Calculated properties

Crystal; Symmetry; Case; Method; Remark; Result; experiment
Hf3NbC4; R-3m; (01-12) surface, ending in half a plane of Hf over 2 C; r2SCAN; -; directionally averaged tensile surface stress 0.2 N/m; -
HfZrO4 (hafnium zirconate); Pc; zirconium–oxygen divacancy, atomically ordered alloy; PBE0; -; metastable (−5/−4) level relative to the valence band maximum 5.97 eV; -
ferroelectric orthorhombic hafnium dioxide; -; Y dopant on a Hf site neighboring a Sr dopant on a Hf site; HSE06; "the host may rearrange around Sr_Hf–Y_Hf(+2); the host may rearrange around Sr_Hf(+2)"; complex binding energy for (Sr(Hf)–Y(Hf))^+2 from Sr(Hf)^+2 + Y(Hf)^0 (positive = bound) 0.27 eV; -
LuCu5; F-43m; (110) surface, ending in half a plane of Cu over LuCu3; r2SCAN; -; directionally averaged tensile surface stress 1.2 N/m; -
bismuthinite (bismuth trisulfide); -; hole trapped by its own lattice distortion; r2SCAN+rVV10; no self-trapped carrier was found; polaron stabilization energy 0.00 eV; -
Be2TeS; I-42d; interstitial H; r2SCAN with HSE06 band edges; -; "(−1/+1) level relative to the valence band maximum 1.26 eV; (−1/+1) level's depth below the conduction band minimum 1.73 eV"; -
Cs2I4O11; P21/c; interstitial O; HSE06; -; "(+1/+2) level relative to the valence band maximum 1.44 eV; (+1/+2) level's depth below the conduction band minimum 2.89 eV"; -
TiP2O7; Pa-3; -; r2SCAN; -; "energy above the convex hull 26 meV/atom; atomization energy per atom 5.80 eV/atom; mass density 2.73 g/cm³"; TiP2O7 (cubic, Pa-3): density 3.106 g/cm³ (x-ray data)
Al1 Cd1 S1 Sb1; R3m; interstitial H atom, growth conditions most conducive to defect formation; r2SCAN+rVV10 with HSE06 band edges; -; defect formation energy with EF halfway between the VBM and CBM 1.85 eV; -
ZrO2 (zirconium oxide); P42/nmc; Si dopant on a Zr site, growth conditions most conducive to defect formation; r2SCAN with HSE06 band edges; -; "charge-state +4 formation energy (EF at the VB maximum) -3.24 eV; charge-state +3 formation energy (EF at the VB maximum) -2.20 eV; charge-state 0 formation energy (EF at the VB maximum) 1.69 eV; charge-state -1 formation energy (EF at the VB maximum) 8.13 eV; charge-state -2 formation energy (EF at the VB maximum) 13.39 eV"; -
Li2O; Fm-3m; neutral Li vacancy, Li-rich; r2SCAN; -; E_f (unrelaxed) 4.84 eV; -
NiCrSe4; P2/m; -; r2SCAN+rVV10; -; "monolayer thickness between outermost atomic centers 2.92 Å; interlayer d-spacing of the bulk 5.29 Å; distance of closest approach between atoms of different layers 3.30 Å"; -
Ho2CoIn8; P4/mmm; (101) surface, ending in half a plane of In over In and Ho; r2SCAN; -; surface formation energy 0.95 J m⁻²; -
C; Fd-3m; Hf migration by the interstitial mechanism, diamond-cubic, charge +1, unpaired electrons: 1; r2SCAN; In r2SCAN a form with the displaced host atom further from the guest, or the host further rearranged, lies up to 1.2 eV below the lowest compact form; migration barrier for 3D diffusion 2.49 eV; -
Mn2 N1 Ti4; Fd-3m; neutral Ti vacancy defect, 16c site (0, 0, 0), under Ti-rich conditions; r2SCAN; ends as Mn on Ti's site beside a vacancy of Mn; "E_f (unrelaxed) 2.57 eV; ΔM_net 2.3 μ_B"; -
V3C2; R-3c; (10-10) surface, ending in half a plane of V3C2 over V3C2; r2SCAN; -; work function Φ 3.68 eV; -
Co5 Ni4(100) surface; I4/mmm; Co2Ni termination above CoNi2; r2SCAN; -; surface formation energy 2.54 J m⁻²; -
C2 Co1 Y1(011) surface; Amm2; Y termination above C and, on the other side, Co termination above C; r2SCAN; -; "γ_avg 2.39 J m⁻²; tensile surface stress averaged over both faces and all in-plane directions 1.3 N/m"; -
O6 Ti1 V1 Y2(010) surface; P21/c; O termination above O and Y; r2SCAN+U; -; surface formation energy 1.50 J m⁻²; -
NaLa2IrO6; P21/c; -; r2SCAN; -; volume per atom 13.4 Å^3/atom; volume 13.35 Å³/atom (diffraction)
Al2 Te5; C2/m; Sb dopant on a Te site, at (0, 0, 0) on Wyckoff site 2a, growth optimized to form this defect; r2SCAN+rVV10 with HSE06 band edges; -; defect formation energy with EF halfway between the VBM and CBM 0.75 eV; -
Ag3 In2 O12 P3; C2/c; neutral Ag vacancy defect, Wyckoff position 4e at (0, 0.5, 0.25), Ag-rich limit; r2SCAN; -; formation enthalpy 0.31 eV; -
P1 S1 Sc1 Se3; P-1; F dopant on a Se site, on the 2i (0.12, 0.54, 0.79) site; HSE06; further charges may be stable; "(−1/+1) level relative to the valence band maximum 1.22 eV; (−1/+1) level's depth below the conduction band minimum 0.78 eV"; -
Ba2 O7 Si2 Zn1(110) surface; C2/c; O termination above O and Si, from the bulk band edges; r2SCAN; -; valence band maximum below the vacuum level 6.73 eV; -
Y0.5Ca0.5TiO3; Pnma; random alloy; r2SCAN+U; -; formation energy per atom -3.53 eV/atom; -
beta-gallia; C2/m; interstitial Li atom neighboring a C dopant on an O site; HSE06; "C_O–Li_i(+5) may not be converged; the host may rearrange around C_O–Li_i(+5)"; μ_spin(q = +5) 0 μ_B; -
Se4 Sn1 Zn2; I-4; Sn vacancy defect, growth conditions most conducive to defect formation; r2SCAN+rVV10 with HSE06 band edges; further charges may be stable; charge-state -4 formation energy (EF at the VB maximum) 9.39 eV; -
Co3 Si1(10-11) surface; P63/mmc; CoSi termination above 2 Co; r2SCAN; -; μ_loc (topmost Co atoms) 1.72 μ_B; -
eta-Nb3Fe3N; Fd-3m; neutral Fe vacancy, site 16c at 0 0 0, Fe-rich; r2SCAN; -; formation enthalpy 2.25 eV; -
SrAl12O19 (strontium hexaluminate); P63/mmc; (10-12) face, half a layer of Al termination above AlO, from the bulk band edges; HSE06; -; valence band maximum below the vacuum level 7.01 eV; -
Mg2PtSi; P63/mmc; neutral Mg vacancy, Mg-rich; r2SCAN; -; "E_f (unrelaxed) 0.70 eV; ΔM_net 0.0 μ_B"; -
delta′-LiAl3(100) surface; Pm-3m; 2 Al termination above LiAl; r2SCAN; -; work function Φ 4.45 eV; -